Computed values

When NbCoCu in Imma (+0.8% biaxial strain in the (001) plane) is calculated with PBEsol, the average volume per atom is 12.9 Å^3/atom. When orthorhombic ZrSnHf2Si4O16 in Immm, #71 is calculated with PET-MAD-S 1.6 (machine-learned potential), the average volume per atom is 10.1 Å^3/atom. When hexagonal InBNAs in P-6m2, #187 is calculated with PET-OMat-S+D3(BJ) (machine-learned potential), the average volume per atom is 18.5 Å^3/atom. We ran PBE on trigonal InGaSb2 (indium gallium antimonide) in P3m1, #156 and found that its average volume per atom is 33.2 Å^3/atom. We ran EAM (force field) on orthorhombic Fe3Pt4Ni5 intermetallic in Amm2, #38 (+4.5% biaxial strain parallel to (010)) and found that its average volume per atom is 12.6 Å^3/atom. We ran CHGNet 0.3.0 (machine-learned potential) on trigonal V2CN in P-3m1, #164 (-2% uniaxial strain parallel to [0001]) and found that its average volume per atom is 8.7 Å^3/atom. When chalcopyrite MgGeP2 is calculated with PBE, the average volume per atom is 22.5 Å^3/atom. In experiments on NbTe2 (C2/m), the volume is 26.20 Å³/atom (diffraction). We ran PET-OMat-S (machine-learned potential) on cubic NbTe2 (niobium telluride) in Pa-3, #205 and found that its average volume per atom is 27.7 Å^3/atom. We ran MS2 on hexagonal SiGe in P-6m2, #187 (-1.5% biaxial strain parallel to (10-10)) and found that its average volume per atom is 20.9 Å^3/atom. When hexagonal TaNbC2 (tantalum niobium carbide) in P-6m2, #187 is calculated with PBEsol, the average volume per atom is 12.9 Å^3/atom. We ran r2SCAN on monoclinic Al3InN4 (aluminum indium nitride) in Cm, #8 (+0.75% uniaxial strain parallel to [010]) and found that its average volume per atom is 11.7 Å^3/atom. When rhombohedral ScInN2 (scandium indium nitride) in R-3m, #166 (-1% biaxial strain parallel to (0001)) is calculated with r2SCAN, the average volume per atom is 11.8 Å^3/atom.